Task: estimate the PBEsol result for ordered Ge0.5Si0.5O2 (F-43m).
Answer: formation enthalpy -2.1 eV/atom

Q: What does PBE give for ordered NbS1.5Se0.5 (P3m1) (remark: doubtful: it includes the strain energy of another functional's geometry)?
A: The formation enthalpy is -1.0 eV/atom.

Task: estimate the PET-MAD-S 1.6 (machine-learned potential) result for ordered ZnSe0.8Te0.2 (I-4m2).
Answer: formation enthalpy -0.8 eV/atom

Q: What does RPBE give for Co2PtPbO4 (P2/m) (remark: doubtful: it includes the strain energy of another functional's geometry)?
A: The formation enthalpy is -0.7 eV/atom.

Task: estimate the LDA result for Sn3CGe2 (I-4m2).
Answer: formation enthalpy 0.5 eV/atom

Task: estimate the PBEsol result for ordered Cd0.5Hg0.5S (P3m1).
Answer: formation enthalpy -0.4 eV/atom

As measured, NaHF2 (R-3m) has a formation enthalpy of -920.5 kJ/mol (298.15 K, evaluated thermochemical table).
Task: estimate the PBE result for sodium bifluoride (R-3m) (remark: doubtful: it includes the strain energy of another functional's geometry).
Answer: formation enthalpy -2.3 eV/atom

Task: estimate the WC result for ordered In0.75Al0.25N (R3m).
Answer: formation enthalpy -0.4 eV/atom

Q: What does SevenNet-0 (machine-learned potential) give for Al2GaYO6 (R3)?
A: The formation enthalpy is -2.8 eV/atom.

Task: estimate the PBEsol result for thortveitite-type cadmium pyrovanadate.
Answer: formation enthalpy -2.0 eV/atom

Task: estimate the PBE+U result for Rh2Eu3Si2 (Pbcm).
Answer: formation enthalpy -0.6 eV/atom

Q: What does r²SCAN give for PtPdTe2 (P-3m1)?
A: The formation enthalpy is -0.3 eV/atom.

Task: estimate the PBE result for Zr2Ti3N5 (Immm).
Answer: formation enthalpy -1.8 eV/atom

Q: What does r²SCAN give for ScY2InO6 (R3)?
A: The formation enthalpy is -3.4 eV/atom.

Q: What does PBE give for AlGa3P2Sb2 (Amm2)?
A: The formation enthalpy is -0.2 eV/atom.

Q: What does LAK give for Cu2NiPt (R-3m) (remark: doubtful: it includes the strain energy of another functional's geometry)?
A: The formation enthalpy is 0.0 eV/atom.